First-principles data

Within PBEsol+SOC, RaVF6 (R-3m) is found to have a net moment of 0.12 μB per atom. PtAu2Cu4 (Cmmm) was studied in r2SCAN, where its volume equals 14.2 Å³ per atom. Within r2SCAN, TaNbSi2P2 (Pm) (remark: doubtful: the cell's symmetry or starting geometry may have kept it from a lower structure) is found to have a bulk modulus of 137 GPa. Within HSE06, CrCd3Te4 (P-43m) (lattice fixed to that of CrCu3Te4) is found to have a calculated band gap of 0.00 eV. In experiments on unstrained SiC (R3m), the volume is 10.33 Å³/atom (diffraction). 27H-silicon carbide (P3m1) (+0.5% uniaxial strain parallel to [11-20]) was studied in EDIP (force field), where its volume equals 10.4 Å³ per atom. Within PET-MAD-S 1.6 (machine-learned potential), FrKNaBi (P-3m1) is found to have an energy of formation of -0.50 eV per atom. Au6CdPb (Pmm2) was studied in r2SCAN, where its volume equals 19.4 Å³ per atom. In2Ga2SeTe3 (R3m) (-3.6% biaxial (0001) strain at constant perpendicular cell length) was studied in SevenNet-l3i5 (machine-learned potential), where its energy relative to the unstrained cell equals 22.71 meV/atom and its mean in-plane stress, positive in tension equals -3.928 GPa. Ni3S (C2/m) was studied in PET-OMAD-S (machine-learned potential), where its volume equals 11.4 Å³ per atom. Within r2SCAN, Ag2CdSiSSe3 (Cm) is found to have a lowest optical phonon at the zone centre (negative if imaginary) of 29.52 cm⁻¹. TaVNi6 (Pmm2) (+3.6% biaxial strain in the (010) plane) was studied in r2SCAN, where its longest distance from Ni to its first shell of neighbours equals 2.714 Å and its strain normal to the (010) plane equals -2.301 %. Within SevenNet-0 (machine-learned potential), MgLa2SiSe6 (R-3) is found to have an energy of formation of -1.22 eV per atom. When unstrained Ag (Fm-3m) is measured, the volume is 17.06 Å³/atom (diffraction). Ag (elemental silver) (Fm-3m) ((110) plane strained biaxially by -1.5%) was studied in r2SCAN, where its volume equals 17.0 Å³ per atom. Pb5S2Se2Te (C2/m) was studied in LDA (remark: doubtful), where its mean electron mass equals 0.12 electron masses. Within PBEsol, Mn2FePtNi8 (Cm) is found to have a density of states within about 0.4 eV of the Fermi level of 0.903 states/eV per atom, a spin polarisation near the Fermi level of -4.96 %, a shear modulus (Hill average) of 108.5 GPa, a Young's modulus (Hill average) of 278.4 GPa, a largest spin moment on one atom of 3.227 μB and a Poisson's ratio (Hill average) of 0.284. Sn2Ge3SSe4 (R3m) was studied in MACE-MPA-0 (machine-learned potential), where its shear modulus (Hill average) equals 13.02 GPa, its Young's modulus (Hill average) equals 33.71 GPa, its elastic constant C11 equals 69.47 GPa, its elastic constant C12 equals 22.95 GPa, its elastic constant C13 equals 22.39 GPa and its elastic constant C33 equals 21.91 GPa. Within GLLB-SC, F (fluorine) (I4/m) is found to have a calculated smallest direct gap of 6.502 eV. Pd3Ni3Ag2AuSn6 (R3) ((10-10) plane strained biaxially by +1%) was studied in r2SCAN, where its lattice constant c equals 16.65 Å, its density equals 9.822 g/cm³, its mean distance to the nearest neighbour equals 2.664 Å, its shortest distance from Ag to its first shell of neighbours equals 2.746 Å, its longest distance from Ag to its first shell of neighbours equals 3.037 Å and its strain normal to the (10-10) plane equals -1.001 %. AlGa4PAs4 (R3m) was studied in PBEsol, where its mean electron mass equals 0.06 electron masses. ZrPt2SSe5 (P3m1) was studied in MGGAC, where its calculated band gap equals 0.31 eV. Within r2SCAN, Ni5Ge (Cmmm) is found to have a density of states within about 0.2 eV of the Fermi level of 0.877 states/eV per atom, a spin polarisation near the Fermi level of -54.36 % and a largest spin moment on one atom of 0.437 μB. In the lab, CuCd2InSe4 (alloy, F-43m) shows a band gap of 1.05 eV. Within SOGGA, CuCd2InSe4 (Cm) is found to have a calculated band gap of 0.00 eV. InAl4As4Sb (I-4m2) was studied in SCAN, where its mean electron mass equals 0.13 electron masses. C12H12S4 (P21/c) (at 0.5 GPa) was studied in rVV10 (remark: without LO-TO splitting), where its top optical phonon equals 3029 cm⁻¹.